Relaxed structures from a DFT study of interstitial Al in BP (F-43m)

They can include metastable forms and reference structures, such as a clean host or a free molecule. Learned potentials proposed many of the starting structures, and made any amorphous part.

A periodic cell (AlB27P27, atomic moments summing to 0.3 μB), relaxed in r2SCAN with forces of up to 0.19 eV/Å left:
55
Lattice="-6.8043 0 6.8043 0 6.8043 6.8043 -6.8043 6.8043 0" pbc="T T T"
P -3.389 3.393 3.361
P -5.654 5.657 3.36
P -7.913 7.934 3.365
B -2.223 2.283 4.495
B -4.517 4.53 4.503
B -0.018 4.504 4.495
B -6.756 6.822 4.495
B -4.553 9.037 4.496
P -5.652 3.398 5.626
Al -10.189 5.661 5.645
P -7.803 5.683 5.626
P -3.388 5.662 5.629
P -5.655 7.931 5.634
P -10.173 8.048 5.628
P -7.924 10.198 5.632
B -4.535 2.278 6.797
B -6.771 4.522 6.793
B -2.255 4.528 6.773
B -8.999 6.847 6.847
B -4.52 6.795 6.774
B -6.791 9.064 6.772
B -4.577 11.284 6.844
P -7.925 3.398 7.899
P -5.654 5.668 7.9
P -12.459 7.93 7.901
P -3.389 7.93 7.9
P -7.889 7.966 7.918
P -10.191 10.202 7.902
P -5.694 10.162 7.918
P -7.926 12.462 7.898
P -10.192 5.662 7.995
B -6.79 2.262 9.045
B -4.54 4.517 9.035
B -6.793 6.788 9.042
B -2.235 6.81 9.032
B -9.071 9.065 9.043
B -4.51 9.065 9.044
B -6.786 11.341 9.042
B -9.039 4.515 9.062
B -11.344 6.81 9.062
P -5.674 7.949 10.141
P -7.905 10.181 10.141
P -10.192 12.468 10.056
P -7.925 5.667 10.165
P -10.19 7.93 10.165
P -12.469 10.193 10.17
B -9.062 6.795 11.308
B -4.575 6.845 11.286
B -6.79 9.065 11.321
B -9.004 11.288 11.283
P -7.927 7.927 12.431
P -10.21 10.083 12.43
P -12.578 12.449 12.43
B -6.808 6.806 13.601
B -9.044 9.049 13.6

A periodic cell (AlB27P27, charge +3), relaxed in HSE06:
55
Lattice="-6.8043 0 6.8043 0 6.8043 6.8043 -6.8043 6.8043 0" pbc="T T T"
B -2.241 2.24 0.034
B -4.562 4.561 0.033
B -6.804 6.802 0.024
B -2.252 0.019 2.257
B -0.019 2.249 2.258
B -4.533 2.271 2.277
B -2.271 4.529 2.277
B -6.784 4.552 2.258
B -4.554 6.781 2.258
P -3.402 3.4 3.397
P -5.665 5.662 3.404
P -7.944 7.942 3.403
B -2.272 2.272 4.534
B -4.532 4.528 4.535
B -6.804 6.803 4.523
B -4.567 0.025 4.574
B -6.781 2.236 4.574
B -9.029 4.575 4.59
B -0.023 4.564 4.574
B -2.236 6.777 4.574
B -4.576 9.025 4.59
P -5.664 3.405 5.663
P -7.912 5.694 5.685
P -3.409 5.661 5.662
P -10.199 7.945 5.662
P -5.695 7.911 5.685
P -7.945 10.199 5.662
B -4.558 2.244 6.792
B -6.808 4.52 6.803
B -2.246 4.556 6.791
B -9.087 6.798 6.803
B -4.522 6.806 6.803
B -6.8 9.084 6.802
P -10.205 10.204 7.819
P -7.94 3.406 7.942
P -10.199 5.665 7.942
P -5.704 5.702 7.894
P -12.475 7.935 7.942
P -7.905 7.903 7.894
P -3.41 7.941 7.942
P -5.668 10.198 7.941
P -7.938 12.473 7.943
B -4.6 4.598 9.022
B -9.012 9.008 9.022
B -6.805 6.803 9.088
P -7.942 5.663 10.195
P -10.188 7.814 10.208
P -5.667 7.942 10.195
P -12.592 10.225 10.206
Al -10.207 10.206 10.204
P -7.82 10.187 10.207
P -10.226 12.595 10.208
P -7.929 7.926 12.489
P -12.483 12.482 12.488
P -10.206 10.203 12.599

A periodic cell (AlB27P27, charge +2, net moment 1 μB), relaxed in HSE06 with forces of up to 0.14 eV/Å left:
55
Lattice="-6.8043 0 6.8043 0 6.8043 6.8043 -6.8043 6.8043 0" pbc="T T T"
B -2.246 2.244 0.028
B -4.558 4.556 0.028
B -6.804 6.803 0.019
B -2.244 0.026 2.262
B -0.025 2.242 2.262
B -4.533 2.272 2.273
B -2.272 4.529 2.273
B -6.779 4.558 2.262
B -4.559 6.775 2.262
P -3.402 3.4 3.397
P -5.668 5.664 3.404
P -7.94 7.941 3.404
B -2.271 2.27 4.538
B -4.533 4.531 4.538
B -6.804 6.802 4.532
B -4.559 0.021 4.569
B -6.784 2.244 4.569
B -9.029 4.581 4.6
B -0.02 4.556 4.569
B -2.246 6.78 4.569
B -4.579 9.024 4.6
P -5.667 3.405 5.664
P -7.905 5.7 5.684
P -3.407 5.664 5.665
P -10.201 7.941 5.665
P -5.704 7.905 5.684
P -7.941 10.2 5.663
B -4.556 2.247 6.796
B -6.808 4.521 6.806
B -2.248 4.553 6.796
B -9.085 6.798 6.806
B -4.524 6.807 6.806
B -6.801 9.084 6.806
P -10.206 10.205 7.82
P -7.939 3.405 7.937
P -10.201 5.665 7.937
P -5.698 5.696 7.899
P -12.478 7.932 7.942
P -7.91 7.909 7.899
P -3.408 7.939 7.937
P -5.67 10.2 7.937
P -7.935 12.477 7.942
B -4.591 4.595 9.036
B -9.018 9.01 9.036
B -6.804 6.802 9.087
P -7.941 5.663 10.195
P -10.205 7.814 10.201
P -5.667 7.942 10.195
P -12.594 10.204 10.202
Al -10.206 10.205 10.204
P -7.818 10.205 10.202
P -10.207 12.596 10.201
P -7.933 7.931 12.481
P -12.48 12.478 12.481
P -10.206 10.204 12.58

A periodic cell (AlB27P27, charge +1), relaxed in HSE06:
55
Lattice="-6.8043 0 6.8043 0 6.8043 6.8043 -6.8043 6.8043 0" pbc="T T T"
B -0.011 0.01 0.021
B -2.264 2.261 0.035
B -4.561 4.561 0.034
B -2.25 0.041 2.279
B -0.041 2.246 2.28
B -4.543 2.283 2.284
B -2.283 4.539 2.284
B -6.785 4.576 2.28
B -4.575 6.782 2.279
P -3.413 3.411 3.412
P -5.684 5.679 3.417
P -7.945 7.947 3.418
B -4.557 0.028 4.576
B -6.798 2.268 4.575
B -2.279 2.277 4.554
B -4.547 4.545 4.554
B -9.035 4.599 4.625
B -0.028 4.555 4.576
B -6.815 6.813 4.556
B -2.269 6.794 4.575
B -4.596 9.028 4.624
P -5.68 3.414 5.68
P -7.908 5.717 5.699
P -3.417 5.677 5.681
P -10.214 7.949 5.682
P -5.722 7.909 5.699
P -7.95 10.213 5.681
B -4.563 2.262 6.816
B -6.816 4.534 6.826
B -2.264 4.56 6.817
B -9.093 6.81 6.824
B -4.537 6.816 6.824
B -6.813 9.093 6.826
P -10.218 10.216 7.842
P -7.948 3.412 7.948
P -10.215 5.677 7.947
P -5.7 5.697 7.925
P -7.929 7.93 7.924
P -3.416 7.95 7.947
P -5.682 10.215 7.948
P -12.495 7.937 7.954
P -7.939 12.494 7.954
B -4.589 4.602 9.068
B -6.815 6.813 9.102
B -9.041 9.025 9.067
P -7.953 5.673 10.212
P -10.236 7.83 10.209
P -5.677 7.953 10.212
P -12.604 10.191 10.214
Al -10.217 10.216 10.224
P -7.832 10.24 10.214
P -10.197 12.603 10.21
P -7.95 7.949 12.484
P -12.485 12.483 12.485
P -10.217 10.215 12.568

A periodic cell (AlB27P27, net moment 1 μB), relaxed in HSE06 with forces of up to 0.16 eV/Å left:
55
Lattice="-6.8043 0 6.8043 0 6.8043 6.8043 -6.8043 6.8043 0" pbc="T T T"
B -0.03 0.026 0.012
B -0.041 2.274 2.274
B -6.846 4.577 2.305
B -2.296 4.561 2.286
B -9.08 6.811 2.31
B -4.568 6.821 2.279
B -4.501 2.426 2.422
P -5.693 5.686 3.411
P -7.981 7.944 3.4
P -3.394 3.498 3.479
B -0.015 4.551 4.546
B -6.895 6.801 4.501
B -4.564 9.071 4.54
B -4.549 0.011 4.559
B -6.846 2.306 4.56
B -2.285 2.282 4.566
B -4.545 4.574 4.577
B -2.289 6.834 4.558
P -5.741 7.881 5.533
P -5.693 3.424 5.675
P -7.997 5.667 5.665
P -3.4 5.678 5.671
P -10.23 7.959 5.681
P -7.949 10.224 5.675
B -4.794 6.539 6.581
B -9.068 2.342 6.801
B -4.57 2.278 6.814
B -6.895 4.495 6.801
B -11.351 4.58 6.813
B -2.282 4.55 6.831
B -9.116 6.804 6.818
B -6.826 9.073 6.809
P -7.984 3.411 7.945
P -5.755 5.538 7.862
P -10.233 5.693 7.95
P -8.014 7.93 7.941
Al -5.373 7.914 7.878
P -12.502 7.956 7.94
P -10.231 10.213 7.934
P -7.973 12.502 7.942
P -5.669 10.332 7.966
P -3.168 8.205 8.153
B -4.573 4.536 9.071
B -6.832 6.792 9.098
B -9.105 9.085 9.091
P -7.985 5.67 10.218
P -10.228 7.947 10.205
P -12.512 10.209 10.201
P -7.976 10.226 10.209
P -10.255 12.497 10.184
P -5.696 7.966 10.274
B -9.134 11.355 11.339
P -7.972 7.964 12.482
P -10.249 10.218 12.475
P -12.507 12.499 12.477

A periodic cell (AlB27P27, charge +1, net moment 2 μB), relaxed in HSE06 with forces of up to 0.13 eV/Å left:
55
Lattice="-6.8043 0 6.8043 0 6.8043 6.8043 -6.8043 6.8043 0" pbc="T T T"
B -2.257 2.26 0.043
B -4.569 4.562 0.042
B -6.815 6.813 0.028
B -2.254 0.03 2.276
B -4.543 2.278 2.289
B -0.039 2.259 2.273
B -2.283 4.544 2.289
B -6.786 4.564 2.273
B -4.571 6.793 2.276
P -3.413 3.411 3.413
P -5.678 5.678 3.415
P -7.952 7.949 3.415
B -6.815 6.813 4.546
B -4.568 0.026 4.582
B -6.794 2.26 4.582
B -2.281 2.279 4.553
B -4.545 4.544 4.553
B -9.033 4.587 4.617
B -0.032 4.562 4.581
B -2.257 6.797 4.582
B -4.598 9.04 4.616
P -5.676 3.417 5.68
P -7.918 5.71 5.699
P -3.415 5.676 5.681
P -5.712 7.917 5.699
P -10.215 7.951 5.681
P -7.954 10.209 5.68
B -4.569 2.261 6.811
B -6.819 4.536 6.82
B -2.257 4.561 6.811
B -9.096 6.812 6.822
B -4.535 6.815 6.822
B -6.811 9.091 6.82
P -10.217 10.216 7.837
P -5.706 5.704 7.916
P -7.925 7.923 7.916
P -7.953 3.418 7.95
P -10.214 5.678 7.951
P -12.491 7.946 7.955
P -3.416 7.948 7.951
P -5.677 10.209 7.951
P -7.943 12.485 7.955
B -4.608 4.599 9.052
B -6.815 6.813 9.102
B -9.023 9.028 9.052
P -7.952 5.676 10.213
P -10.219 7.835 10.218
P -5.678 7.95 10.213
P -12.602 10.214 10.215
Al -10.217 10.216 10.223
P -7.832 10.216 10.215
P -10.215 12.596 10.218
P -7.946 7.946 12.493
P -12.488 12.485 12.493
P -10.217 10.215 12.595

A periodic cell (AlB27P27, net moment 3 μB), relaxed in HSE06:
55
Lattice="-6.8043 0 6.8043 0 6.8043 6.8043 -6.8043 6.8043 0" pbc="T T T"
B -0.025 0.016 0.014
B -4.505 2.321 2.331
B -0.023 2.283 2.28
B -6.842 4.568 2.295
B -2.293 4.551 2.27
B -9.075 6.806 2.308
B -4.563 6.819 2.279
P -3.397 3.445 3.422
P -5.693 5.689 3.402
P -7.961 7.957 3.405
B -2.294 2.279 4.546
B -4.57 4.548 4.543
B -9.097 4.551 4.546
B -0.015 4.555 4.542
B -6.847 6.805 4.534
B -2.292 6.824 4.546
B -6.847 2.3 4.57
B -11.347 6.803 4.569
P -3.406 5.666 5.645
P -5.695 7.954 5.58
P -7.984 10.242 5.645
P -5.693 3.412 5.672
P -7.968 5.684 5.675
P -10.232 7.959 5.674
B -9.066 2.305 6.801
B -4.561 2.283 6.818
B -6.853 4.524 6.803
B -11.342 4.58 6.803
B -2.293 4.551 6.824
B -9.128 6.798 6.801
B -4.493 6.772 6.792
B -6.898 9.134 6.79
P -7.959 3.415 7.939
P -5.702 5.585 7.934
P -10.236 5.687 7.939
P -3.312 7.945 7.927
P -12.499 7.954 7.943
P -8.078 7.963 7.926
P -10.235 10.213 7.935
P -5.687 10.324 7.934
P -7.96 12.498 7.934
Al -5.696 7.955 7.953
B -6.883 6.782 9.138
B -9.12 9.101 9.112
B -11.351 11.34 9.099
P -7.993 5.658 10.227
P -10.234 7.95 10.21
P -12.501 10.218 10.206
P -7.966 10.218 10.21
P -10.228 12.494 10.21
P -5.696 7.953 10.319
B -11.347 9.102 11.339
P -7.961 7.949 12.479
P -10.226 10.224 12.479
P -12.502 12.495 12.475

A periodic cell (AlB27P27, charge +3), relaxed in DD-RSH-CAM with forces of up to 0.11 eV/Å left:
55
Lattice="-6.8043 0 6.8043 0 6.8043 6.8043 -6.8043 6.8043 0" pbc="T T T"
B -2.241 2.24 0.034
B -4.562 4.561 0.033
B -6.804 6.802 0.024
B -2.252 0.019 2.257
B -0.019 2.249 2.258
B -4.533 2.271 2.277
B -2.271 4.529 2.277
B -6.784 4.552 2.258
B -4.554 6.781 2.258
P -3.402 3.4 3.397
P -5.665 5.662 3.404
P -7.944 7.942 3.403
B -2.272 2.272 4.534
B -4.532 4.528 4.535
B -6.804 6.803 4.523
B -4.567 0.025 4.574
B -6.781 2.236 4.574
B -9.029 4.575 4.59
B -0.023 4.564 4.574
B -2.236 6.777 4.574
B -4.576 9.025 4.59
P -5.664 3.405 5.663
P -7.912 5.694 5.685
P -3.409 5.661 5.662
P -10.199 7.945 5.662
P -5.695 7.911 5.685
P -7.945 10.199 5.662
B -4.558 2.244 6.792
B -6.808 4.52 6.803
B -2.246 4.556 6.791
B -9.087 6.798 6.803
B -4.522 6.806 6.803
B -6.8 9.084 6.802
P -10.205 10.204 7.819
P -7.94 3.406 7.942
P -10.199 5.665 7.942
P -5.704 5.702 7.894
P -12.475 7.935 7.942
P -7.905 7.903 7.894
P -3.41 7.941 7.942
P -5.668 10.198 7.941
P -7.938 12.473 7.943
B -4.6 4.598 9.022
B -9.012 9.008 9.022
B -6.805 6.803 9.088
P -7.942 5.663 10.195
P -10.188 7.814 10.208
P -5.667 7.942 10.195
P -12.592 10.225 10.206
Al -10.207 10.206 10.204
P -7.82 10.187 10.207
P -10.226 12.595 10.208
P -7.929 7.926 12.489
P -12.483 12.482 12.488
P -10.206 10.203 12.599

A periodic cell (AlB27P27, charge +2, net moment 1 μB), relaxed in DD-RSH-CAM with forces of up to 0.13 eV/Å left:
55
Lattice="-6.8043 0 6.8043 0 6.8043 6.8043 -6.8043 6.8043 0" pbc="T T T"
B -2.246 2.244 0.028
B -4.558 4.556 0.028
B -6.804 6.803 0.019
B -2.244 0.026 2.262
B -0.025 2.242 2.262
B -4.533 2.272 2.273
B -2.272 4.529 2.273
B -6.779 4.558 2.262
B -4.559 6.775 2.262
P -3.402 3.4 3.397
P -5.668 5.664 3.404
P -7.94 7.941 3.404
B -2.271 2.27 4.538
B -4.533 4.531 4.538
B -6.804 6.802 4.532
B -4.559 0.021 4.569
B -6.784 2.244 4.569
B -9.029 4.581 4.6
B -0.02 4.556 4.569
B -2.246 6.78 4.569
B -4.579 9.024 4.6
P -5.667 3.405 5.664
P -7.905 5.7 5.684
P -3.407 5.664 5.665
P -10.201 7.941 5.665
P -5.704 7.905 5.684
P -7.941 10.2 5.663
B -4.556 2.247 6.796
B -6.808 4.521 6.806
B -2.248 4.553 6.796
B -9.085 6.798 6.806
B -4.524 6.807 6.806
B -6.801 9.084 6.806
P -10.206 10.205 7.82
P -7.939 3.405 7.937
P -10.201 5.665 7.937
P -5.698 5.696 7.899
P -12.478 7.932 7.942
P -7.91 7.909 7.899
P -3.408 7.939 7.937
P -5.67 10.2 7.937
P -7.935 12.477 7.942
B -4.591 4.595 9.036
B -9.018 9.01 9.036
B -6.804 6.802 9.087
P -7.941 5.663 10.195
P -10.205 7.814 10.201
P -5.667 7.942 10.195
P -12.594 10.204 10.202
Al -10.206 10.205 10.204
P -7.818 10.205 10.202
P -10.207 12.596 10.201
P -7.933 7.931 12.481
P -12.48 12.478 12.481
P -10.206 10.204 12.58

A periodic cell (AlB27P27, charge +1), relaxed in DD-RSH-CAM with forces of up to 0.12 eV/Å left:
55
Lattice="-6.8043 0 6.8043 0 6.8043 6.8043 -6.8043 6.8043 0" pbc="T T T"
B -2.263 2.259 0.037
B -4.564 4.564 0.038
B -6.814 6.813 0.024
B -2.25 0.041 2.278
B -0.041 2.247 2.279
B -4.543 2.284 2.285
B -2.283 4.539 2.285
B -6.785 4.576 2.279
B -4.575 6.782 2.279
P -3.413 3.411 3.411
P -5.683 5.677 3.419
P -7.948 7.95 3.418
B -4.559 0.031 4.578
B -6.796 2.265 4.579
B -2.281 2.279 4.555
B -4.545 4.544 4.555
B -9.036 4.598 4.624
B -0.03 4.557 4.578
B -6.815 6.814 4.555
B -2.266 6.792 4.579
B -4.596 9.029 4.624
P -5.679 3.414 5.681
P -7.909 5.717 5.701
P -3.417 5.676 5.682
P -5.722 7.91 5.701
P -10.213 7.95 5.681
P -7.95 10.213 5.68
B -4.563 2.261 6.816
B -6.818 4.532 6.826
B -2.262 4.56 6.816
B -9.095 6.81 6.824
B -4.535 6.818 6.824
B -6.814 9.094 6.826
P -10.215 10.214 7.833
P -7.949 3.413 7.948
P -10.213 5.677 7.947
P -5.704 5.701 7.919
P -7.926 7.926 7.92
P -3.417 7.951 7.947
P -5.682 10.213 7.948
P -12.494 7.938 7.953
P -7.94 12.493 7.954
B -4.591 4.604 9.06
B -6.815 6.814 9.103
B -9.039 9.021 9.064
P -7.952 5.674 10.21
P -10.232 7.824 10.209
P -5.678 7.953 10.21
P -12.608 10.196 10.213
Al -10.218 10.216 10.223
P -7.827 10.235 10.213
P -10.201 12.607 10.209
P -7.948 7.946 12.487
P -12.486 12.484 12.486
P -10.218 10.216 12.577

A periodic cell (AlB27P27, net moment 1 μB), relaxed in DD-RSH-CAM with forces of up to 0.15 eV/Å left:
55
Lattice="-6.8043 0 6.8043 0 6.8043 6.8043 -6.8043 6.8043 0" pbc="T T T"
B -0.027 0.023 0.009
B -0.036 2.277 2.274
B -6.846 4.574 2.305
B -2.3 4.558 2.285
B -9.082 6.81 2.314
B -4.567 6.82 2.278
B -4.501 2.417 2.418
P -5.694 5.687 3.407
P -7.976 7.946 3.396
P -3.393 3.491 3.474
B -0.016 4.553 4.544
B -6.891 6.802 4.504
B -4.56 9.075 4.538
B -6.847 2.307 4.563
B -2.286 2.277 4.564
B -4.548 4.571 4.573
B -11.35 6.816 4.561
B -2.29 6.835 4.558
P -5.737 7.891 5.533
P -5.687 3.421 5.675
P -7.994 5.669 5.668
P -3.398 5.675 5.667
P -10.231 7.962 5.682
P -7.956 10.228 5.668
B -4.774 6.557 6.596
B -9.067 2.342 6.802
B -4.572 2.274 6.819
B -6.889 4.495 6.799
B -11.35 4.58 6.814
B -9.117 6.805 6.816
B -6.835 9.08 6.804
B -9.084 11.357 6.835
P -7.982 3.412 7.947
P -5.752 5.539 7.868
P -10.232 5.694 7.948
P -8.019 7.929 7.94
Al -5.41 7.924 7.889
P -12.504 7.952 7.941
P -10.231 10.213 7.931
P -7.971 12.505 7.944
P -5.67 10.33 7.963
P -3.18 8.182 8.132
B -4.568 4.536 9.074
B -6.835 6.791 9.106
B -9.105 9.087 9.092
P -7.991 5.667 10.217
P -10.228 7.946 10.203
P -12.51 10.213 10.202
P -7.974 10.225 10.209
P -10.252 12.494 10.191
P -5.696 7.965 10.278
B -9.128 11.354 11.344
P -7.972 7.961 12.483
P -10.248 10.22 12.476
P -12.504 12.498 12.473

A periodic cell (AlB27P27, charge +1, net moment 2 μB), relaxed in DD-RSH-CAM with forces of up to 0.11 eV/Å left:
55
Lattice="-6.8043 0 6.8043 0 6.8043 6.8043 -6.8043 6.8043 0" pbc="T T T"
B -2.257 2.26 0.043
B -4.569 4.562 0.042
B -6.815 6.813 0.028
B -2.254 0.03 2.276
B -4.543 2.278 2.289
B -0.039 2.259 2.273
B -2.283 4.544 2.289
B -6.786 4.564 2.273
B -4.571 6.793 2.276
P -3.413 3.411 3.413
P -5.678 5.678 3.415
P -7.952 7.949 3.415
B -6.815 6.813 4.546
B -4.568 0.026 4.582
B -6.794 2.26 4.582
B -2.281 2.279 4.553
B -4.545 4.544 4.553
B -9.033 4.587 4.617
B -0.032 4.562 4.581
B -2.257 6.797 4.582
B -4.598 9.04 4.616
P -5.676 3.417 5.68
P -7.918 5.71 5.699
P -3.415 5.676 5.681
P -5.712 7.917 5.699
P -10.215 7.951 5.681
P -7.954 10.209 5.68
B -4.569 2.261 6.811
B -6.819 4.536 6.82
B -2.257 4.561 6.811
B -9.096 6.812 6.822
B -4.535 6.815 6.822
B -6.811 9.091 6.82
P -10.217 10.216 7.837
P -5.706 5.704 7.916
P -7.925 7.923 7.916
P -7.953 3.418 7.95
P -10.214 5.678 7.951
P -12.491 7.946 7.955
P -3.416 7.948 7.951
P -5.677 10.209 7.951
P -7.943 12.485 7.955
B -4.608 4.599 9.052
B -6.815 6.813 9.102
B -9.023 9.028 9.052
P -7.952 5.676 10.213
P -10.219 7.835 10.218
P -5.678 7.95 10.213
P -12.602 10.214 10.215
Al -10.217 10.216 10.223
P -7.832 10.216 10.215
P -10.215 12.596 10.218
P -7.946 7.946 12.493
P -12.488 12.485 12.493
P -10.217 10.215 12.595

A periodic cell (AlB27P27, net moment 3 μB), relaxed in DD-RSH-CAM with forces of up to 0.15 eV/Å left:
55
Lattice="-6.8043 0 6.8043 0 6.8043 6.8043 -6.8043 6.8043 0" pbc="T T T"
B -0.026 0.016 0.013
B -4.508 2.324 2.333
B -0.023 2.283 2.278
B -6.847 4.572 2.301
B -2.293 4.551 2.268
B -9.077 6.801 2.309
B -4.563 6.821 2.278
P -3.396 3.447 3.422
P -5.692 5.69 3.401
P -7.96 7.958 3.405
B -2.295 2.277 4.544
B -4.571 4.548 4.541
B -0.014 4.554 4.541
B -6.848 6.802 4.532
B -2.292 6.825 4.543
B -6.849 2.303 4.574
B -9.098 4.552 4.552
B -11.346 6.801 4.573
P -3.403 5.662 5.638
P -5.696 7.955 5.571
P -7.987 10.244 5.64
P -5.691 3.413 5.671
P -7.966 5.684 5.675
P -10.233 7.96 5.674
B -9.07 2.304 6.8
B -4.561 2.283 6.819
B -6.85 4.525 6.801
B -11.344 4.578 6.803
B -2.292 4.553 6.823
B -9.124 6.8 6.8
B -4.491 6.768 6.785
B -6.897 9.139 6.783
P -7.959 3.415 7.939
P -5.696 5.579 7.937
P -10.236 5.688 7.94
P -3.315 7.943 7.93
P -12.499 7.954 7.943
P -8.077 7.964 7.928
P -10.234 10.215 7.934
P -5.693 10.333 7.939
P -7.961 12.496 7.934
Al -5.695 7.955 7.952
B -6.878 6.78 9.139
B -9.118 9.104 9.112
B -11.346 11.337 9.104
P -7.991 5.656 10.226
P -10.233 7.951 10.208
P -12.503 10.217 10.206
P -7.967 10.221 10.217
P -10.228 12.491 10.216
P -5.697 7.952 10.329
B -11.346 9.104 11.336
P -7.962 7.948 12.478
P -10.229 10.223 12.479
P -12.504 12.493 12.475
